{"formula": "La2Ag2O5", "sg": "C2/m", "xc": "DFT (PBEsol)", "density of states within about 0.2 eV of the Fermi level [states/eV per atom]": 0.281}
{"formula": "BaHfN2", "sg": "P4/nmm", "xc": "DFT-LDA", "calculated band gap [eV]": 1.15, "experimental value": "band gap = 2.17 eV (polycrystal, optical absorption edge)"}